DFT results

crystal & space group & system & method & remark & electron affinity (EA) [eV] & lab value \\
\hline
wurtzite AlAs & P63mc & (11-20) surface, 8.0 Å film & DFT (PBEsol) & - & 3.9 & AlAs (F-43m): electron affinity 3.5 eV (approximate value) \\
β-Ga2O3 & C2/m & (100) surface, 6.0 Å film & HSE06@PBE & - & 4.4 & electron affinity 4 eV (single crystal, (100) face, photoemission spectroscopy) \\
zinc-blende SnC & F-43m & (110) surface, 10.8 Å film, hydrogen-capped & DFT (PBEsol) & - & 2.7 & - \\
Janus SnSSe & - & two-dimensional structure, 2 layers & PBE+rVV10L & doubtful & 5.6 & - \\
orthorhombic TiWO₄ & Imm2 & (100)-oriented surface, 4.0 Å film & DFT (r2SCAN) & - & 3.9 & - \\
wolframite-type MgWO4 & P2/c & (010) surface, 11.5 Å film & hybrid DFT (HSE06) & - & 3.2 & - \\
LiC & Immm & (100) surface, 7.3 Å film & DFT-LDA & - & 2.9 & - \\
hexagonal TlScS₂ & P6₃/mmc & (112̄0)-oriented surface, 7.5 Å film & DFT-LDA & - & 3.3 & - \\
trigonal Al₂GaSb₃ & P3m1 & (112̄0)-oriented surface, 4.3 Å film & SCAN & - & 3.7 & - \\
zinc-blende boron phosphide & - & (110)-oriented surface, 9.6 Å film & WC & - & 4.9 & - \\
monoclinic Al₃YN₄ & Cm & (010)-oriented surface, 8.2 Å film & HSE06@PBE & - & 2.1 & - \\
monoclinic Bi₂Sb₂SeTe₅ & Cm & two-dimensional structure, 1 layer & PBE+D3(BJ) & doubtful & 4.4 & - \\
rhombohedral lanthanum aluminate & R3̄c & (112̄0)-oriented surface, 10.7 Å film & PW91 & - & 2.5 & - \\
monoclinic ordered Ge₀.₅Si₀.₅O₂ & P2₁/c & (010)-oriented surface, 8.7 Å film & DFT (PBEsol) & - & 5.6 & - \\
Hf₄Se₃STe₄ & - & two-dimensional structure & hybrid DFT (HSE06) & doubtful: the step to a band edge, which was taken from another method's bands, may not hold here & 4.7 & - \\
hexagonal GaInSSe & P6₃mc & two-dimensional structure, 1 layer & RPBE+D3 & doubtful & 4.2 & - \\